Calculated properties

formula; space group; system; theory; result; experimental value
BN; F-43m; -; PET-MAD-S 1.6 (machine-learned potential); enthalpy of formation -1.36 eV/atom; formation enthalpy = -1.383 eV/atom (powder, 298.15 K, fluorine bomb calorimetry)
Ge2 Se5 Sn4 Te1; #156; -; LAK; calculated smallest direct gap 0.475 eV; -
Zr2WSi2; P4/mbm; -; HSE06; V/N 16.9 Å^3/atom; -
C1 Si1; #156; -; PBEsol+D3(BJ); effective mass of electrons 0.34 m_0; C1 Si1 (phase not stated): electron mass = 0.6 m_e (mean value)
C3 I3 N3; #167; at 3 GPa; HSE06+D3; calculated smallest direct gap 3.307 eV; -
NiO2; Fm-3m; -; PBEsol+DMFT; "largest paramagnetic-state d-shell local moment at long times 0.589 μ_B; max. instantaneous d moment 1.546 μ_B; mass enhancement factor 1.558"; -
As3 B1 In4 Sb2; #160; biaxially strained by +0.5% in the (11-20) plane; PET-OMat-S (machine-learned potential); "elastic strain energy 0.426 meV/atom; average in-plane stress (tensile positive) 0.476 GPa"; -
Hf1 Nb2 Sn1; #11; -; PET-OMat-S (machine-learned potential); lowest zone-center optical phonon frequency (negative if imaginary) 50.07 cm-1; -
Al4 Co1 Ni2; #123; -; MACE-MPA-0 (machine-learned potential); B_0 142 GPa; -
La1 Li2 S4 Y1; #119; -; PBEsol+SOC; calculated E_gap 2.04 eV; -
Ca2 Co4 Si3 Ta1; #115; -; MS-B86bl; V/N 15.5 Å^3/atom; -
Ca2 Ge1 Hf1 O6; #87; -; HSE06; "photon energy at which the absorption coefficient reaches 10 μm⁻¹ 7.220 eV; optical reflectance for 589 nm light 9.619 %; n(589 nm) 1.899; Im(ñ) at 589 nm 0.000"; -
Si1 Ti5; #65; at 5 GPa; RPA@r2SCAN; ΔH relative to R32 16.26 meV/atom; -
Al2 Cu4 Y3; #12; -; r²SCAN; V/N 19.0 Å^3/atom; -
C8 Hf1 Mo2 Ta1 Zr4; #12; biaxially strained by -2% in the (001) plane; r²SCAN; V/N 11.6 Å^3/atom; -
Cs3K3H4F2; C2; -; HSE06; V/N 26.4 Å^3/atom; -